crystal & space group & theory & cell volume per atom [Å³ per atom] & experiment \\
\hline
NaZnAs & P4/nmm & r²SCANh & 20.1 & - \\
CaO2 & I41/acd & r²SCAN & 12.6 & - \\
KPdO2(NO3) & P3 & r²SCAN & 14.2 & - \\
CrTa2O6 & P21/c & r²SCAN+U+rVV10 & 11.5 & volume 11.64 Å³/atom (diffraction) \\
Mg3N2 & P-3m1 & r²SCAN+rVV10 & 11.4 & - \\
CrVN2 & P63/mmc & r²SCAN & 8.7 & - \\
AgAsS2 & Cc & r²SCAN & 21.4 & AgAsS2 (R-3): volume 21.44 Å³/atom (diffraction) \\
NaBiTe2 & I4/mcm & HSEsol & 32.5 & - \\
CuBe2AlSe4 & Pmn21 & HSE & 19.4 & - \\
MgCuAs & Pmm2 & r²SCAN & 17.6 & MgCuAs (P4/nmm): volume 16.31 Å³/atom (diffraction) \\
BaMg4GeSb2 & P4/mmm & HSEsol & 26.7 & - \\
CsSmO2 & P63/mmc & r²SCAN & 19.6 & volume 19.49 Å³/atom (diffraction) \\
Li3Cr2O5 & P-1 & r²SCAN+U & 8.4 & - \\
NiW2O6 & P42/mnm & r²SCAN & 10.7 & - \\
NiS & F-43m & r²SCAN & 15.6 & NiS (R3m): volume 14.02 Å³/atom (diffraction) \\
ordered Ba0.5Sr0.5O & P4/nmm & r²SCAN & 19.4 & - \\